Computed values

r²SCAN+rVV10 run on ZnN6 (space group #14), +0.5% biaxial strain in the (100) plane finished: volume = 13 Å³ per atom
r²SCAN+D3(BJ)-ATM run on Hg6S2TeSe3 (space group #1) finished: volume = 29 Å³ per atom
DFT-PBEsol run on MoPtAl2 (space group #123), -2% biaxial strain in the (001) plane finished: volume = 14 Å³ per atom
GAM run on PtSi2 (space group Fm-3m) finished: volume = 16 Å³ per atom
DFT-r2SCAN run on ZnHgTe2 (space group #156) finished: volume = 32 Å³ per atom
DFT-HSE06 run on V2Pt3Zn (space group #123), +1.5% uniaxial strain along [001] finished: volume = 14 Å³ per atom
DFT-r2SCAN run on scheelite-type BaMoO4 finished: volume = 17 Å³ per atom [measured: volume 16.67 Å³/atom (298 K, diffraction)]
DFT-HSE06 run on HfB (space group #63) finished: volume = 13 Å³ per atom
DFT-r2SCAN run on AgAuGa2Se4 (space group #10) finished: volume = 31 Å³ per atom
vdW-DF3-opt2 run on Nb6CN2 (space group P312) finished: volume = 14 Å³ per atom
rVV10 run on PO2 (space group Im-3) finished: volume = 15 Å³ per atom
r²SCAN+D3(BJ) run on ZrPtSSe3 (space group P3m1) finished: volume = 23 Å³ per atom
BLYP run on PbZnSeTe (space group P3m1) finished: volume = 36 Å³ per atom
DFT-PBEsol run on NbIrNiZn (space group I-4m2) finished: volume = 14 Å³ per atom
LAK run on Sc2AsTe (space group #166) finished: volume = 24 Å³ per atom
HISS run on WMoIrCo (space group Pmmm) finished: volume = 14 Å³ per atom
PET-MAD-S 1.6+D3(BJ) (machine-learned potential) run on Cd3Zn3SeTe5 (space group #156), +3% uniaxial strain along [0001] finished: volume = 31 Å³ per atom
DFT-r2SCAN run on BaTeSe2 (space group P4mm) finished: volume = 32 Å³ per atom
DFT-r2SCAN run on alpha-TeO2 (space group #92), +2.4% uniaxial strain along [100] finished: volume = 15 Å³ per atom [measured: unstrained TeO2 (P41212): volume 14.70 Å³/atom (diffraction)]
SevenNet-0 (machine-learned potential) run on K2HfRuO6 (space group #225) finished: volume = 13 Å³ per atom
PET-OMAD-S+D3(BJ) (machine-learned potential) run on Mg2ZnCdSe4 (space group #8), +2% biaxial strain in the (010) plane finished: volume = 25 Å³ per atom
DFT-PBEsol run on VCoSi (space group #189) finished: volume = 12 Å³ per atom [measured: VCoSi (Pnma): volume 12.23 Å³/atom (293 K, diffraction)]
DFT-PBEsol run on TiZn5 (space group #10) finished: volume = 14 Å³ per atom
DFT-PBEsol run on Cd2Hg2SeSTe2 (space group Pm) finished: volume = 30 Å³ per atom